Computed values

Crystal	Symmetry	Case	Method	Remark	Net magnetic moment [μB per atom]	observed
Ca2Co2AgAuGe4	C222	-	LDA	not the ground state	0.18	-
FeBi2	Pnnm	-	r²SCAN+rVV10	-	0.72	-
Zr2Co2FeNi	C2/m	-	LDA	-	0.43	-
SrCr2Sb2	P-3m1	-	HSE06	-	1.60	-
GdTaO4	P2/c	sheared by +4.5% between the [010] and [100] axes	PBEsol	-	1.17	unstrained GdTaO4 (C2/c): saturation moment per atom 1.147 μB (powder, saturating magnetisation at 2 K and 9 T)
BaFe2O6	P-31m	-	r²SCAN+SOC	not the ground state	0.67	-
FeCo4Ge3	P4/mmm	-	WC	-	0.82	-
TiPdNiGa	F-43m	in the TiPdNiAl lattice	BLYP	-	0.00	-
Cd2Fe3Si	R-3m	+2.4% biaxial strain in the (0001) plane	HSE12s	-	1.48	-
ZrV2N3	R32	in the ZrNb2N3 lattice	r²SCAN+D3(BJ)-ATM	-	0.17	-
Co2NiZnN	P4/mmm	-	PBEsol	-	0.25	-
PbFe2S4	I4/m	-	r2SCAN	-	0.00	-
HfVSe2Te2	P-6m2	-	optB88-vdW	-	0.18	-
WCo2	Immm	-	AM05	-	0.25	-
Mn3Pb	Fm-3m	-	LDA	not the ground state	2.50	-
Bi2CrAlO6	R3	in the Bi2CrGaO6 lattice	BLYP	-	0.30	-